Calculated properties

formula, space group, system, theory, remark, result, expt.
Co-Fe compound CoFe, R-3m, "(10-10) surface, 4.3 Å thick film", PBEsol, -, mean distance to the closest neighbouring atom 2.341 Å; distance between the top and bottom atomic planes of the slab 3.565 Å; minimum distance between any two atoms 2.277 Å, -
InPS4, C2, "As substituting for P, under +0.75% of biaxial strain in the (100) plane, 1 in 5", LDA, -, computed largest energy gap near the Fermi level 1.960 eV; computed energy gap between occupied and unoccupied states 1.960 eV, undoped InPS4 (I-4): band gap = 3.44 eV
H₄FeMnO₄, P2/m, "2D form, 1 layer thick", r2SCAN+rVV10, not the ground state, net magnetic moment μ 0.90 Bohr magnetons per atom, -
Cd₃Zn₂S₃Se₂, R3m, -, AM05, -, directional harmonic mean hole mass ⟨1/mh*⟩⁻¹ 0.354 m₀, -
TiCrC2, R-3m, "Fe substituting for Cr, 1 in 7", PBEsol, -, substitutional energy 1.05 eV, -
CaPbMo₂O₈ (calcium lead molybdenum oxide), I-4, "neutral interstitial H atom, 24 atoms per supercell", r2SCANh, doubtful, computed largest energy gap near the Fermi level 1.792 eV, -
orthorhombic iron tetraboride (010), -, 5.3 Å thick film, PBE, doubtful: it includes the strain energy of another functional's geometry, E_surf 3.66 J/m², -
ZrTiO₄ (zirconium titanate), Pmn2₁, "(100) surface, 3.9 Å thick film", HSE06, -, computed lowest direct band-gap energy E_dir 5.948 eV, "bulk ZrTiO4 (alloy, Pbcn): band gap = 3.65 eV (diffuse reflectance at room temperature)"
Sr₂MoRuO₆ (strontium molybdenum ruthenium oxide), I4/m, "(100) surface, 8.4 Å thick film", PBE, -, E_surf 1.16 J/m², -
NbSe₂ (niobium diselenide), P6₃/mmc, "2D form, 3-layer stack", optB88-vdW, -, cleavage energy 0.47 J/m², -
GeSb2S4, R3m, -, rev-vdW-DF2, -, cell parameter a 3.864 Å; unit-cell parameter c 37.65 Å, -
YSc₂InN₄ (yttrium scandium indium nitride), I-4m2, "(100) surface, 6.9 Å thick film", PBE, doubtful: it includes the strain energy of another functional's geometry, E_surf 0.89 J/m², -